Calculated properties

Calculations on DySI in Pmmn with BEEF-vdW (remark: not the ground state) yield a maximum local spin moment of 4.696 μB.

Calculations on a nanosheet of chromium triiodide in R-3 (1-layer slab) with rVV10 yield a maximum local spin moment of 2.972 μB, a magnetocrystalline anisotropy energy per unit film area (positive for an easy axis) of 0.440 mJ/m² and an orbital contribution to the magnetic moment of the most magnetic element of 0.078 μB.

Calculations on VSrNaF6 in P312 with r2SCAN+D3(BJ)-ATM yield a maximum local spin moment of 1.649 μB.

With HISS, we obtain for CuAcTeO6 in P312 a maximum local spin moment of 1.146 μB.

Calculations on the (110) surface of NaCoF3 in Cmcm (8.5 Å film) with GGA-PBEsol (remark: doubtful: the cell isn't fully relaxed) yield a maximum local spin moment of 2.618 μB.

With HSE, we obtain for ordered Hf0.5Ti0.5F3 in Fm-3m a maximum local spin moment of 1.645 μB.

With PBEsol+U, we obtain for the (001) surface of TiTaO4 in P2/c (10.0 Å film) a maximum local spin moment of 0.910 μB.

With GGA-PBEsol, we obtain for the neutral Mo self-interstitial (Mo_i) in AlMoSr4O8 in Cmmm (28-atom supercell) (remark: doubtful: differences from other cells or methods may come from unequal k-meshes, smearings or other settings) a maximum local spin moment of 1.927 μB.

Calculations on CoAl2F9 in P-3m1 with HSE yield a maximum local spin moment of 3.370 μB.

Calculations on trirutile nickel tantalate with LDA+U yield a maximum local spin moment of 1.700 μB. When NiTa2O6 (P42/mnm) is measured, the ordered moment is 1.6 μB (for Ni, 1.5 K, neutron powder diffraction).

With GGA-PBEsol, we obtain for In2CrSbO8 in Cmmm a maximum local spin moment of 0.947 μB.

Calculations on a neutral Hf vacancy defect (VHf) in CrZr2HfN4 in I-4m2 (32-atom supercell) with HSE03 yield a maximum local spin moment of 3.076 μB.

Calculations on CrAgSrTe3 in P21/m with LDA yield a maximum local spin moment of 3.195 μB.

Calculations on PtU in Cmcm with GGA-PBEsol (remark: doubtful: this method may have relaxed the cell to another structure than the given one) yield a maximum local spin moment of 0.760 μB.

Calculations on cadmium chromium sulfide in I41/amd with r2SCAN+rVV10 yield a maximum local spin moment of 3.071 μB. In experiments on CdCr2S4 (normal cubic spinel, Fd-3m), the ordered moment is 3 μB (single crystal, for Cr, 2 K, SQUID magnetometry).

With LDA, we obtain for the γ-manganese dioxide(001) surface in C2/m (film 10.5 angstroms in thickness) (remark: not the ground state) a maximum local spin moment of 2.961 μB.